Simulation summary

rhombohedral TiSiC2 (R3m), -0.5% [0001] uniaxial strain | SOGGA | total energy per atom referenced to zero strain: 0.310 meV per atom | uniaxial stress σ (positive in tension): -1.642 GPa
trigonal BaSnWO6 (P312) | DFT-r2SCAN (remark: without LO-TO splitting) | highest Γ-point phonon frequency: 781 cm^-1
Cd2Zn2SeTe3 (P3m1) | HSE03 | calculated smallest direct gap: 0.882 eV
tI16-B2CO | DFT-r2SCAN (remark: without LO-TO splitting) | highest Γ-point phonon frequency: 1226 cm^-1
orthorhombic ZrTiGe2O8 (Immm) | DFT-PBEsol | bulk elastic modulus: 220 GPa
rhombohedral CoNiO3 (R-3) | DFT-r2SCAN | V/N: 8.7 Å³ per atom
tetragonal In2Al3P5 (I-4m2), pressure: 3 GPa | DFT (LDA) | calculated band gap E_g: 1.18 eV
rhombohedral B5P3AsSb (R3m) | PET-MAD-S 1.6 (machine-learned potential) | enthalpy of formation: -0.16 eV/atom
monoclinic Sb2STeSe (P2/m) | DFT (LDA) | V/N: 26.7 Å³ per atom
Ba2SSe (R-3m) | DFT-r2SCAN | softest optical mode frequency at q = 0 (negative if unstable): 72.55 cm^-1 | isotropic average of the lattice thermal conductivity tensor at 300 K: 4.587 W m-1 K-1 | in-plane (⊥ c) lattice thermal conductivity at 300 K: 4.487 W m-1 K-1 | lattice thermal conductivity in the c direction at 300 K: 4.789 W m-1 K-1 | average κ_L at 300 K (isotopically pure): 4.636 W m-1 K-1
orthorhombic CaTi2N3 (Immm) | DFT (LDA) (remark: doubtful: it includes the strain energy of another functional's geometry) | enthalpy of formation: -1.83 eV/atom
orthorhombic VMoPt4 (Pmmm), in the NbMoPt4 lattice | DFT-PBEsol | softest optical mode frequency at q = 0 (negative if unstable): 68.50 cm^-1
KInS (P21/m) | PET-OMat-S (machine-learned potential) | V/N: 32.4 Å³ per atom
Al2B3N5 (R3m) | DFT-PBEsol | softest optical mode frequency at q = 0 (negative if unstable): 136.3 cm^-1 | isotropic average of the lattice thermal conductivity tensor at 300 K: 83.48 W m-1 K-1 | in-plane (⊥ c) lattice thermal conductivity at 300 K: 104.2 W m-1 K-1 | average κ_L at 300 K (isotopically pure): 86.94 W m-1 K-1
rhombohedral Ba2CaZn3O3S3 (R3) | WC | average electron effective mass: 0.23 mₑ
orthorhombic Ge2N2O (Imm2), (001) in-plane biaxial strain of -0.8% | DFT (LDA) | V/N: 13.5 Å³ per atom; vs measured: unstrained Ge2N2O (Cmc21): volume 13.68 Å³/atom (diffraction)